DFT results

- tetragonal As2 Ga4 P1 Sb1 (No. 82): LDA theoretical electronic band gap 0.45 eV
- trigonal Hf1 N1 Ta1 (No. 156), keeping the HfZrN lattice: LDA theoretical electronic band gap 0.00 eV
- SiSe2 (Ibam): HSE06+D3 theoretical electronic band gap 2.94 eV [experimental value: SiSe2 (phase not stated): band gap = 2.4 eV]
- trigonal Nb1 Se7 Te1 W3 (No. 156): HSE06+D3(BJ) theoretical electronic band gap 0.00 eV
- tetragonal Au1 Pd2 V1 (No. 123), ε_[100] = +1.5%, uniaxial: HSE theoretical electronic band gap 0.00 eV
- orthorhombic Ba1 Ca1 Mg1 Te3 (No. 63), (100) in-plane biaxial strain of +1.5%: GLLB-SC theoretical electronic band gap 3.23 eV
- LiHfIrGe (F-43m): HSE theoretical electronic band gap 1.99 eV
- monoclinic Al1 Ga1 In2 P2 Sb2 (No. 8): revTPSS theoretical electronic band gap 0.43 eV
- orthorhombic Br1 Cl1 I2 K2 Mg1 (No. 71): HSE theoretical electronic band gap 4.55 eV
- rhombohedral Cd3 Mg2 Te5 (No. 160): HSE theoretical electronic band gap 1.93 eV [experimental value: Cd0.6Mg0.4Te (alloy, F-43m): band gap = 2.35 eV (film, 5 K)]
- γ-MoC (No. 187), (0001) in-plane biaxial strain of -1%: PBEsol+DMFT theoretical electronic band gap 0.00 eV [experimental value: unstrained MoC (NaCl type, Fm-3m): band gap = 0 eV (a metal, no gap)]
- tetragonal B1 Cu1 S2 (No. 122), (110) in-plane biaxial strain of +1%: GW (G0W0@HSE06) theoretical electronic band gap 2.85 eV [experimental value: B1 Cu1 S2 (I-42d): optical gap = 3.61 eV (at an unstated temperature, by diffuse reflectance, on a powder)]